Calculated properties

formula & symmetry & case & observed & functional & remark & cell volume per atom [Å^3/atom] \\
\hline
LaCeIr2Ga6 & Amm2 & +1% biaxial strain in the (001) plane & - & SOGGA & - & 18.9 \\
NbRu₄Mo & P-6m2, no. 187 & - & - & r²SCAN+rVV10 & - & 14.6 \\
VRh & Cmcm, no. 63 & - & VRh (P4/mmm): volume = 13.58 Å³/atom (diffraction) & r²SCAN & - & 13.4 \\
Ba₃SeTe₂ & Immm, no. 71 & - & - & r²SCAN & - & 41.6 \\
antiperovskite La₃AlC & - & - & - & HSE & - & 28.5 \\
Ti₂VNi & P4/mmm, no. 123 & - & - & GGA-PBEsol & - & 13.8 \\
Al₂ScPd₂ & C2/m, no. 12 & - & - & LDA & - & 16.1 \\
Al₆PAs₅ & P-4m2, no. 115 & external pressure of 3 GPa & - & TM & - & 21.4 \\
SrPtZn & P4/nmm, no. 129 & - & - & GGA-PBEsol & - & 22.2 \\
Pd₃CuNi₂In₆ & R-3, no. 148 & - & - & r²SCAN & - & 19.0 \\
wolframite-type nickel molybdate & P2/c, no. 13 & (001) plane strained biaxially by -2% & - & r²SCAN+rVV10 & not the ground state & 10.1 \\
luzonite-type In₀.₂₅Ga₀.₇₅N & - & uniaxial strain ε = +1% along [110] & - & GGA-PBEsol & - & 12.4 \\
Pd2Cu2InSn & I4mm & +0.8% biaxial strain in the (110) plane & - & GGA-PBEsol & - & 16.5 \\
cubic calcium metasilicate perovskite & - & - & CaSiO3 (P-1): volume = 13.23 Å³/atom (diffraction) & r²SCAN & - & 9.1 \\
YTl₂BiSe₄ & P2/m, no. 10 & - & - & LAK & - & 31.7 \\
CuGaSe2 & R-3m & - & CuGaSe2 (I-42d): volume = 21.76 Å³/atom (293 K, diffraction) & HSE & - & 22.9 \\
HfCoNiSi₃ & R3m, no. 160 & - & - & TM & - & 14.2 \\
Y₆AlGaN₂ & Fm-3m, no. 225 & - & - & LDA & - & 20.3 \\
NbAl3 & P63/mmc & - & - & PET-OMat-S (machine-learned potential) & - & 16.1 \\
BeCdSn₂SbAs₃ & Cm, no. 8 & (001) plane strained biaxially by -3.6% & - & SevenNet-0 (machine-learned potential) & - & 26.7 \\
HfNi₂Cu & P4/mmm, no. 123 & - & - & OFR2 & - & 13.1 \\
Ta₂Ru & I4/mcm, no. 140 & - & - & PET-OMat-S (machine-learned potential) & - & 17.4 \\
Fe2RuCo3Ga6 & C2/m & - & - & SevenNet-l3i5 (machine-learned potential) & - & 12.6 \\
Ta₂V₃Re & R-3m, no. 166 & - & - & MS-PBEl & - & 15.2 \\
Cu₂VTeS₃ & Cm, no. 8 & (001) plane strained biaxially by +1.5% & - & HSE06+D3(BJ) & - & 20.6 \\
NiAs-type niobium monosulfide & - & uniaxial strain ε = -2% along [1-100] & unstrained NbS (P63/mmc): volume = 15.42 Å³/atom (diffraction) & r²SCAN & - & 15.5 \\
MgCdSi₂Sb₂P₂ & C2, no. 5 & - & - & PBEsol+D3(BJ) & - & 24.0 \\
Cu₃Co & Pmmm, no. 47 & - & - & HSE & - & 12.1 \\
Mg3CdO4 & Imm2 & - & - & r²SCAN & - & 12.2 \\
TaW₂CN₂ & Cm, no. 8 & - & - & SevenNet-0 (machine-learned potential) & - & 10.7 \\
AuVO3 & R-3 & - & - & r²SCAN & - & 12.1 \\
CaRh₂TlSi & I4mm, no. 107 & external pressure of 5 GPa & - & HSE12s & - & 18.4 \\